Calculations on beta-PbO2 in P4_2/mnm (at 1.5 gigapascals) with r2SCAN yield a volume of 14.0 Å3/atom. In experiments on PbO2 (P42/mnm) at ambient pressure, the volume is 13.88 Å³/atom (diffraction).